Simulation summary

[rVV10] ordered Hf0.25Zr0.75Pd2 (Immm): average DOS within approximately ±0.4 eV of the Fermi level = 0.559 states/eV per atom
[r²SCAN] ordered Hg0.25Cd0.25Zn0.5Te (P-4m2): crystallographic density D_x = 6.223 g/cc, average nearest-neighbor distance ⟨d_NN⟩ = 2.707 angstrom, a-axis length = 4.472 angstrom, unit cell dimension c = 12.73 angstrom, average distance from the Hg site to its 4 nearest neighbors = 2.827 angstrom
[GGA-PBEsol] SiGe5N8 (Cc): volume per atom = 12.1 A^3/atom
[PET-OMAD-S (machine-learned potential)] SrMg4AsP7 (P1): Hill shear modulus = 39.01 GPa, Young's modulus E in the Hill approximation = 95.54 GPa, maximum zone-centre vibrational frequency of the computational cell = 508.5 1/cm, energy of mixing ΔE_mix (reference states: Sr5AsP7 and Mg5AsP7, both in space group Cm) = 1.35 meV/atom, polycrystalline Poisson's ratio ν (Hill average) = 0.225, longitudinal sound speed in the polycrystalline material = 5.956 km/s
[GGA-PBEsol] FrRb2TaO4 (I-42m), +2% biaxial strain in the (001) plane, other dimensions held (remark: without LO-TO splitting): ω_max(Γ) = 810 1/cm
[HSE] Mg5Si (P-62m) (remark: doubtful): average DOS within approximately ±0.2 eV of the Fermi level = 0.430 states/eV per atom
[HSE] BaPb3O4 (I4mm): lowest zone-center optical phonon frequency (negative if imaginary) = 54.91 1/cm
[r2SCAN+SOC] ordered In0.5GaAl0.5NAs (Pm), at 4 GPa: average DOS within approximately ±0.2 eV of the Fermi level = 0.116 states/eV per atom
[DFT-LDA] Ag2PdS2 (Cmc21) (remark: doubtful: it includes the strain energy of another functional's geometry): formation energy from the elements = -0.16 eV/atom
[HSE] Pb2AlTaO6 (Fm-3m), -1% biaxial strain in the (001) plane: volume per atom = 11.9 A^3/atom
[PET-MAD-S 1.6 (machine-learned potential)] HgHfF6 (R-3) (remark: doubtful: it relaxed to a cell whose proportions differ from the given one's by over 8%): Hill shear modulus = 8.80 GPa, Young's modulus E in the Hill approximation = 20.96 GPa, second-order elastic constant C11 = 21.26 GPa, second-order elastic constant C12 = -3.14 GPa, second-order elastic constant C13 = 12.37 GPa, second-order elastic constant C33 = 40.51 GPa
[HSE] Sc2ZnAl (P4/mmm), +2% biaxial strain in the (110) plane: lowest zone-center optical phonon frequency (negative if imaginary) = 147.7 1/cm
[BLYP] TaIrCu4 (F-43m): average DOS within approximately ±0.2 eV of the Fermi level = 0.249 states/eV per atom
[r²SCAN] LiBaScSb2 (I-4m2): volume per atom = 30.4 A^3/atom
[r²SCAN] Ag2CuSiSSe3 (Cm): formation energy from the elements = -0.31 eV/atom
[PET-OMat-S (machine-learned potential)] CaTiPt2Ge (I-4m2): volume per atom = 19.5 A^3/atom
[GGA-PBEsol] TaTi2N3 (P31m): volume per atom = 12.2 A^3/atom
[vdW-DF3-opt2] ordered Hg0.75Zn0.25Se (Amm2), at 2 GPa: volume per atom = 27.0 A^3/atom
[r2SCAN+SOC] TaRu3 (Pm-3m): volume per atom = 14.5 A^3/atom
[B3LYP] NiAs-type BaO (P63/mmc), -1.2% uniaxial strain along [1-100] (remark: without LO-TO splitting): ω_max(Γ) = 428 1/cm [experiment: unstrained BaO (Fm-3m): highest zone-centre phonon 146 cm⁻¹ (infrared TO mode)]
[HSE] Na2AgCuTe2 (P-6m2): calculated minimum direct energy gap = 1.186 eV
[r2SCAN+rVV10] HfZrS2Se2 (Cm), +3% uniaxial strain along [010], other dimensions held: calculated band gap E_g = 1.02 eV
[GGA-PBEsol] TlBi (P4/mmm): compression modulus = 44 GPa
[r²SCAN] ReFePd (P3m1) (remark: not the ground state; doubtful): Debye temperature from elastic wave velocities = 406.8 K